Simulation summary

SnSi4C7 (#174) | PBE+D3(BJ) | mass per unit volume: 3.298 g cm⁻³ | mean NN distance: 1.690 angstrom | lattice parameter a: 5.304 angstrom | cell length c: 6.511 angstrom | average Sn-site bond length (3 nearest neighbors): 2.105 angstrom
SiSn (P63mc) | CHGNet 0.3.0 (machine-learned potential) (remark: without LO-TO splitting) | highest-frequency Γ mode without LO–TO splitting: 299 cm⁻¹
Zn3Hg3Se2Te4 (P3m1) | Stillinger-Weber (force field) (remark: without LO-TO splitting) | highest-frequency Γ mode without LO–TO splitting: 305 cm⁻¹
ordered Pd2Ge0.5Si0.5 (#187), at a pressure of 1.5 GPa | SCAN | electronic density of states near the Fermi level (within about 0.2 eV): 0.460 states/eV per atom
Na2BiNbO6 (#146) | SevenNet-l3i5+D3(BJ) (machine-learned potential) | ΔHf: -1.81 eV per atom
Ge2SiP3, two-dimensional crystal, biaxial strain ε∥ = +4.5% | GLLB-SC | computed Eg (direct): 2.211 eV
Ti (P6/mmm), +1.6% biaxial strain in the (11-20) plane | LDA (remark: without LO-TO splitting) | highest-frequency Γ mode without LO–TO splitting: 218 cm⁻¹
type-VIII clathrate Si, at a pressure of 1 GPa | GLLB-SC | effective mass of electrons: 0.51 m₀ [expt.: Si (Fd-3m) at ambient pressure: electron mass 0.26 mₑ (a conductivity mass)]
ordered GeS0.5Se0.25Te0.25 (#6) | rev-vdW-DF2 | computed Eg (direct): 0.718 eV
BiMn2InO6 (#146) | CHGNet 0.3.0 (machine-learned potential) | mean atomic volume: 12.6 A^3/atom
cubic Laves phase SrPt2 | r2SCAN | isotropic Poisson ratio (VRH): 0.316 | isotropic aggregate VP: 3.890 km/s | speed of sound (shear waves, polycrystal): 2.018 km/s | Debye temperature derived from elastic moduli: 247.4 K
ordered HgS0.5Se0.5 (#156) | PBE | mass per unit volume: 7.359 g cm⁻³ | mean NN distance: 2.638 angstrom | lattice parameter a: 4.336 angstrom | cell length c: 14.20 angstrom | average Hg-site bond length (4 nearest neighbors): 2.659 angstrom
Nb5V2C3N4 (#44), (001) plane strained biaxially by -1.2% | PBEsol | distance from C to its farthest first-shell neighbor: 2.192 angstrom | strain perpendicular to the (001) plane: 1.088 %
Ca6PBiCl6 (#123) | PBEsol | ΔHf: -1.92 eV per atom
ordered Hg0.5Zn0.5S (#186) | WC | effective mass of electrons: 0.07 m₀
HfVO4 (#166) | CHGNet 0.3.0 (machine-learned potential) | mean atomic volume: 10.1 A^3/atom
Ba2PVO6 (#123) | PBE | electronic density of states near the Fermi level (within about 0.2 eV): 0.219 states/eV per atom | spin polarization near EF: 68.76 % | maximum spin magnetic moment on a single atom: 1.256 μ_B
Mo2NbN3 (#174) | MACE-MPA-0 (machine-learned potential) | mean atomic volume: 11.1 A^3/atom
ordered AlP0.5As0.5 (#160), (0001) plane strained biaxially by -3% | SevenNet-l3i5 (machine-learned potential) | E_strain: 21.44 meV/atom | mean biaxial stress (tension positive): -5.428 GPa
Mg3CdZn2O6 (#8), -1.5% axial strain in the [010] direction | PBEsol (remark: doubtful: the differences between the cells may be largely numerical noise or rounding) | mh* (harmonic average over directions): 0.925 m₀
Cd3Ga2O6 (#160), +1.5% axial strain in the [11-20] direction | PBE | mean atomic volume: 13.9 A^3/atom
NbPtS2Se2 (#12), in the TiPtS2Se2 lattice | rVV10 | mean NN distance: 2.509 angstrom | average Nb-site bond length (6 nearest neighbors): 2.578 angstrom
Ba2TiPbO6 (#38), (001) plane strained biaxially by +3% | LDA+U | effective mass of electrons: 0.38 m₀
Pt2PdNiGe4 (#6), at a pressure of 1.5 GPa | PW91 | electronic density of states near the Fermi level (within about 0.2 eV): 0.305 states/eV per atom